Calculated properties

According to r²SCAN+rVV10, Pb3As2 (R-3m, no. 166) has a magnetic moment of 0.00 μB per atom.

At the hybrid DFT (HSE06) level, AgZn2BO4 (I-42m) shows a calculated band gap of 2.08 eV.

At the r²SCAN+rVV10 level, Ca2GeO4 (Imma, no. 74) shows a bulk modulus of 129 GPa.

According to DFT (r2SCAN), ScZrN2 (P4/mmm) has a shear modulus of 180 GPa and a Young's modulus of 432 GPa.

At the DFT (r2SCAN) level, the (11-22) surface of W2Ni3Si (P63/mmc) (remark: on (11−22), S next to Ni and W, H to W) shows a barrier to splitting adsorbed H2S in r2SCAN of 0.22 eV, a transition-state energy for splitting H2S in r2SCAN of -1.04 eV and an energy of H2S's fragments side by side in r2SCAN of -2.41 eV.

According to hybrid DFT (HSE06), Sr2Ge (Pnma, no. 62) has a calculated band gap of 0.74 eV.

According to DFT (r2SCAN), Mg8Hg4Zn4TeS15(311) surface (Cm, no. 8) has a surface energy of 0.49 J/m².

At the HSEsol level, Cs16TlAg7Nd8Br48 (Fm-3m, no. 225) (remark: 4f moments left out) shows a magnetic moment of 0.00 μB per atom.

At the DFT-PBEsol level, Ga8Sn (I4/mmm) shows a calculated band gap of 0.00 eV.

At the DFT (r2SCAN) level, the neutral point defect V_Ca in Ca4Pd4Si3 (C2/c, no. 15) (under calcium-rich conditions) shows a formation energy of 2.20 eV.

According to r²SCAN+rVV10, delafossite AgInO2 has a bulk modulus of 132 GPa.

At the HSE06 with spin-orbit coupling where it matters, at 300 K level, Tl2Te3 (C2/c, no. 15) (carriers: holes) shows a density-of-states mass of the holes in HSE06 of 0.80 mₑ.

According to G0W0 with spin-orbit coupling, Ag8Cd4SnSi3Te8Se8 (C2, no. 5) has a calculated band gap of 1.10 eV.

At the r²SCAN+rVV10 level, PtGeTe (P2_13, no. 198) shows a bulk modulus of 127 GPa.

At the r²SCAN+rVV10 level, Cu2In2Se3S (C2, no. 5) shows a volume of 23.3 Å³ per atom.

According to HSE06, of the electrons alone, at long wavelengths, HfGeO4 (I4_1/amd, no. 141) has a birefringence of 0.104 and a refractive index of 1.944.

At the r²SCAN+rVV10 level, Ca16Mg7WBi16 (P1) shows a bulk modulus of 34 GPa.

According to DFT (r2SCAN), L10 PdAg has a shear modulus of 44 GPa and a Young's modulus of 118 GPa.

At the hybrid DFT (HSE06) level, Ca7Ti8SnO24 (I-4m2, no. 119) shows a magnetic moment of 0.00 μB per atom.

According to hybrid DFT (HSE06), alpha-TeO2 (nonmagnetic calculation) has a formation energy of -0.93 eV per atom. As measured, TeO2 (P41212) has a formation enthalpy of -322.7 kJ/mol.

At the the study of adsorption in HSE06+D4 (starting from r²SCAN's structures) level, the (103) surface of Ir2ZnB2 (I4/mmm) shows an adsorption energy of H by HSE06+D4 of -0.60 eV, an adsorption energy of S by HSE06+D4 of -1.83 eV and an adsorption energy of H less that of S by HSE06+D4 of 1.23 eV.

At the HSE06+D3 level, CsYCdSe3 (Cmcm, no. 63) shows a magnetic moment of 0.00 μB per atom.

At the r²SCAN+rVV10 level, Bi24NbSb7Se48 (P1, no. 1) shows a volume of 29.2 Å³ per atom.

At the DFT (r2SCAN) level, Cd3ZnS4 (Pmn2_1, no. 31) shows a density of 4.63 g/cm³, an energy above competing phases of 5 meV/atom and a cohesive energy of 2.91 eV/atom.